Calculated properties

r²SCAN run on alpha-Sr₃P₂O₈ finished: lattice constant a = 5.393 Å, lattice constant c = 19.82 Å; vs measured: a = 5.378, c = 19.754 Å (diffraction)